- WMoRuIr (Pmmm, orthorhombic), neutral ruthenium-on-molybdenum antisite defect (RuMo), 32-site supercell: r2SCAN mean outward displacement of first-shell atoms from the defect site -0.029 Å, maximum host-atom displacement 0.053 Å
- BaPbHgO2Br2 (Cm, monoclinic), substitutional lithium impurity at the mercury site (LiHg), on 1 of 4 sublattice sites: r2SCAN total magnetization of the cell 1 Bohr magnetons, largest local magnetic moment (spin contribution) 0.207 Bohr magnetons
- Ta2Pt(101) surface (I4/mmm, tetragonal), 13.7 Å thick film: WC (remark: doubtful: it includes the strain energy of another functional's geometry) surface formation energy 2.76 J m-2
- RuRh3, (100) film, ca. 8 Å thick: PBEsol DOS near E_F (about ±0.2 eV) 1.685 states/eV per atom
- La6Sn3O2(101) surface (I4/mmm, tetragonal), 14.3 Å thick film: r2SCAN DOS near E_F (about ±0.2 eV) 0.693 states/eV per atom
- BaCu3O4 (Cmmm, orthorhombic): PBEsol a-axis length 5.470 Å, unit cell dimension b 10.94 Å, c 3.933 Å [lab value: a = 5.5, b = 10.98, c = 3.92 Å (diffraction, on the paper's own axes)]
- phosphonium bromide (PH4Br) (P4/nmm, tetragonal), sheet, 2 monolayers: rev-vdW-DF2 VBM depth below vacuum 7.08 eV
- super-Cmcm indium antimonide, substitutional ruthenium impurity at the indium site (RuIn) (site 1 of 2), on 1 of 12 sublattice sites: HSE06 (remark: doubtful: it includes the strain energy of another functional's geometry) substitution energy 1.20 eV
- Ca4N2BrI(11-20) surface (R-3m, rhombohedral), 7.4 Å thick film: PET-MAD-S 1.6 (machine-learned potential) surface formation energy 0.71 J m-2
- LaNi3Zn2, (110) film, ~12 Å thick, indexed on the ordered crystal's axes: HSE06 vacuum work function 3.47 eV
- SrRhCoSi2 (I-4m2), (100) surface, 8.0 Å film: r2SCAN calculated band-gap energy 0.00 eV
- Rb2MgMnF6 (Fm-3m, cubic): PBEsol+DMFT largest lasting magnetic moment of any d shell in the paramagnetic regime 4.918 Bohr magnetons, instantaneous d-shell moment (maximum over sites) 4.926 Bohr magnetons